According to HSE06, Cs2KInF6 in Fm-3m (on the lattice of Cs2KNiF6) has a calculated minimum direct band gap of 8.624 eV.

At the revTPSS level, Mg2InSbO6 in R3 (remark: doubtful) shows an orientationally averaged effective hole mass (harmonic average) of 2.826 m_0.

At the r2SCAN level, AgIn3NiRh in Amm2 (biaxially strained by +2% in the (001) plane) shows an electronic density of states near the Fermi level (within about 0.2 eV) of 0.417 states/eV per atom and a mean in-plane normal stress in the tension-positive convention of 3.403 GPa.

According to HSE06, La5RuSe4 in I4/m has an E_form of -1.8 eV per atom.

At the PET-OMat-S (machine-learned potential) level, Al4GaN2P3 in R3m (remark: without LO-TO splitting) shows a highest phonon wavenumber at q = 0 (without LO–TO splitting) of 699 cm⁻¹.

At the MACE-MPA-0 (machine-learned potential) level, Co5NiRu4 in P-6m2 (remark: without LO-TO splitting) shows a highest phonon wavenumber at q = 0 (without LO–TO splitting) of 262 cm⁻¹.

According to vdW-DF, CrInO4 in P-3m1 (at the lattice parameters of MoInO4) (remark: doubtful) has an electron effective mass m* of 3.14 m_0.

According to MACE-MPA-0 (machine-learned potential), Pt6TiY in P4/mmm has an arithmetic mean of the Voigt and Reuss shear moduli of 87.72 GPa, a VRH Young's modulus of 231.8 GPa, an elastic stiffness c11 of 305.3 GPa, an elastic stiffness c12 of 171.1 GPa, an elastic stiffness c13 of 169.7 GPa and an elastic stiffness c33 of 314.0 GPa.

At the PBEsol level, Ag2Al4CuIr in P3m1 (+1.5% biaxial (0001) strain at constant perpendicular cell length) shows an electronic density of states near the Fermi level (within about 0.2 eV) of 0.237 states/eV per atom, a strain energy E_s of 6.447 meV per atom and a mean in-plane normal stress in the tension-positive convention of 4.496 GPa.

At the PBEsol level, Ru4Fe2NiAl7 in C2/m shows a longitudinal acoustic velocity (polycrystalline average) of 6.792 km s⁻¹, a S-wave velocity of the polycrystalline material of 3.804 km s⁻¹ and a Debye temperature from elastic wave velocities of 541.7 K.

According to HSE06, ordered Mg0.25Zn0.75Se in Cm (Cm site ordering, fraction of unlike pairs = 42%) has a calculated band gap E_g of 2.6 eV.

According to MACE-MPA-0 (machine-learned potential), CoNi5Si3 in Amm2 (remark: without LO-TO splitting) has a highest phonon wavenumber at q = 0 (without LO–TO splitting) of 379 cm⁻¹.

At the PBEsol level, 2H-cuprous chromite (biaxially strained by -1.5% in the (0001) plane) shows a max. atomic spin moment m_s of 2.799 Bohr magnetons, a MAE (positive for easy axis) of 0.001 meV per atom, an E_MCA/V (easy axis positive) of 0.012 MJ/m³, a μ_orb of the most magnetic element of -0.028 Bohr magnetons, a strain energy E_s of 4.241 meV per atom and a mean in-plane normal stress in the tension-positive convention of -4.067 GPa. Experimentally, CuCrO2 (R-3m) has an ordered moment of 2.8 μB (for Cr, give or take 0.2, the largest moment of an elliptical helix, at 5 K, by neutron diffraction, on a single crystal).

At the r2SCAN level, a sheet of indium(III) iodide (InI3) shows a calculated minimum direct band gap of 2.319 eV.

At the r2SCAN level, CoB in Pnma (-0.75% biaxial strain in the (100) plane) shows a longest B bond length in the first coordination shell of 2.127 Å and an ε_zz (z normal to the (100) plane) of 0.862 %.

At the r²SCAN+rVV10 level, C6Al2Cl10N2Se4 in P-1 (remark: doubtful) shows an electron effective mass m* of 2.00 m_0.

At the rVV10 level, tin monosulfide (SnS) in P21/m shows a volume per atom of 26 Å^3/atom. Measurements on SnS (Pnma) find a volume of 24.19 Å³/atom (diffraction).

At the PBEsol level, FeGa3Mn2 in P4/mmm (at the lattice parameters of Mn2FeAl3) shows a mean NN distance of 2.494 Å and an average distance from the Ga site to its 14 nearest neighbors of 2.678 Å.

At the HSE06 level, ordered Ga2S2Se0.5Te0.5 in C2/m shows a calculated band gap E_g of 0.0 eV.

According to evGW@r²SCAN, carbon tetrabromide (CBr4) in I-42m has a calculated band gap E_g of 6.9 eV.

At the r²SCAN+D3(BJ) level, Ga5InSe3Te3 in Cm (+1% biaxial (001) strain at constant perpendicular cell length) shows an electron effective mass m* of 0.27 m_0.

At the PBEsol level, PtSr2Zn in P21/m shows a calculated band gap E_g of 0.0 eV.

At the PBEsol level, Ni3RuSi3Ti in Amm2 shows an E_form of -0.6 eV per atom.

At the PBEsol level, O2P2Te in I4/mmm shows an E_form of -0.3 eV per atom.